First-principles data

Calculations on cubic K₂NaAgF₆ [Fm3̄m, #225] (at the lattice parameters of K₂NaCuF₆) with HSE06 (remark: doubtful: a missing or small moment may come from starting with too little spin, or none) yield an electronic density of states near the Fermi level (within about 0.2 eV) of 0.804 states/eV per atom. With TASK, we obtain for chalcopyrite ZnGeN₂ a harmonic mean of the directional hole effective masses of 0.493 m_e. Experimentally, LiBF4 (P3121) has a volume of 12.67 Å³/atom (200 K, diffraction). Calculations on orthorhombic LiBF₄ [Cmcm, #63] with HSE06 yield a mean atomic volume of 11 Å³/atom. With r2SCAN, we obtain for RuPt [P-3m1] (on the lattice of RuNi) an electronic density of states near the Fermi level (within about 0.2 eV) of 1.031 states/eV per atom, an average electron speed at the Fermi level of 4.290 10⁵ m/s, a direction-averaged ωp of 7.729 eV, a Drude ħω_p (ab-plane component) of 7.948 eV, an intraband plasma energy for polarisation parallel to the c axis of 7.271 eV and a product of resistivity and electron mean free path, averaged over directions of 4.785 10⁻¹⁶ Ω m². Calculations on monoclinic ordered Sr₁.₅Ca₀.₅Si₀.₅Ge₀.₅O₄ [C2, #5] with HSE06 yield a mean bond length at the Sr site for 6-fold coordination of 2.523 Å and a mean bond length at the Ca site for 6-fold coordination of 2.442 Å. Calculations on tetragonal RbCl₂F [P4/mmm, #123] with HSE06 yield a mean atomic volume of 28 Å³/atom. Calculations on Ga2S2Te [Cc] (-3% uniaxial strain along [100]) with GW (G0W0 from PBEsol) yield a calculated energy gap of 2.7 eV. With PBEsol, we obtain for cubic InNiSn [F4̄3m, #216] (remark: without LO-TO splitting) a highest Γ-point phonon frequency of 180 cm-1.